With HSE06 hybrid DFT, we obtain for CsAgO2 in Pmmm, No. 47 a calculated bandgap energy of 2.18 eV.
With HSE06 hybrid DFT, we obtain for Au3Si in Pm-3m a calculated bandgap energy of 0.00 eV.
Calculations on Cs2MoF5 in P4/mmm, No. 123 (-1.5% (001) biaxial strain) with DFT-LDA (remark: not the ground state) yield a calculated bandgap energy of 0.75 eV.
Calculations on HfTi3N4 in Pmm2, No. 25 with DFT-LDA yield a calculated bandgap energy of 0.00 eV.
With HSE06 hybrid DFT, we obtain for Sr6Ag3AlSn2 in C2 (+1% uniaxial strain along [001]) a calculated bandgap energy of 0.00 eV.
With r2SCAN-L, we obtain for Ta2NbPt in P4/mmm, No. 123 a calculated bandgap energy of 0.00 eV.
Calculations on Hf2Ru in P4/mmm with r2SCAN meta-GGA yield a calculated bandgap energy of 0.00 eV.
Calculations on KNaTl2I4 in P2/m, No. 10 (-3% uniaxial deformation along [100]) with evGW@r2SCAN yield a calculated bandgap energy of 4.86 eV.
With r2SCAN meta-GGA, we obtain for InAl3Sb4 in P-43m, No. 215 a calculated bandgap energy of 1.19 eV.
With HSE06 hybrid DFT, we obtain for AlGa2PAs2 in I-4m2, No. 119 a calculated bandgap energy of 2.13 eV.
With r2SCAN+rVV10, we obtain for Fe2Co in I4/mmm, No. 139 (P = 4 GPa) a calculated bandgap energy of 0.00 eV.
With rev-vdW-DF2, we obtain for BaSeS in Cmcm, No. 63 a calculated bandgap energy of 0.82 eV.
With rSCAN, we obtain for SnGeSi in C2/m, No. 12 (-1.6% (100) biaxial strain) (remark: doubtful: the gap is so narrow that the bands may be crossed or inverted) a calculated bandgap energy of 0.11 eV.
Calculations on Zr2AlC in P63/mmc, No. 194 (using the Nb2AlC cell parameters) with HSE06 hybrid DFT yield a calculated bandgap energy of 0.00 eV.
With HSE06 hybrid DFT, we obtain for NaMg2AlS4 in I-42m, No. 121 a calculated bandgap energy of 4.51 eV.
With DFT (PBEsol), we obtain for KB2NbO6 in R-3, No. 148 a calculated bandgap energy of 2.80 eV.
With TM, we obtain for ZrSSe in R-3m, No. 166 (using the PtSSe cell parameters) a calculated bandgap energy of 0.00 eV. Measurements on ZrSSe (P-3m1) find a band gap of 1.46 eV (single crystal, n-type, approximate).
Calculations on MgZnHfTiN4 in P2/m, No. 10 with DFT (PBEsol) yield a calculated bandgap energy of 0.77 eV.
Calculations on Zn3In2O6 in R3m with HSE06 hybrid DFT yield a calculated bandgap energy of 2.29 eV. Experimentally, Zn3In2O6 (lamellar, wurtzite-type ZnO slabs interspersed with InO3 lamella, R-3m) has a band gap of 2.6 eV.
Calculations on Ca3Sc2O6 in I4/mmm, No. 139 (P = 6 GPa) with HSE06 hybrid DFT yield a calculated bandgap energy of 4.54 eV.
Calculations on SrRu2GeAs in I4mm with v2-sregTM yield a calculated bandgap energy of 0.00 eV.
Calculations on CaTa2O6 (calcium metatantalate) in P4/mmm, No. 123 (using the SrTa2O6 cell parameters) with GAM yield a calculated bandgap energy of 2.10 eV. Measurements on unstrained CaTa2O6 (phase not stated) find a band gap of 4.0 eV.
With r2SCAN meta-GGA, we obtain for InBi3Sb4O12 in P1, No. 1 a calculated bandgap energy of 2.84 eV.
With B1WC, we obtain for wurtzite cadmium telluride in P63mc, No. 186 a calculated bandgap energy of 1.52 eV. Experiment gives CdTe (P63mc) a band gap of 1.47 eV (film, UV-Vis absorption).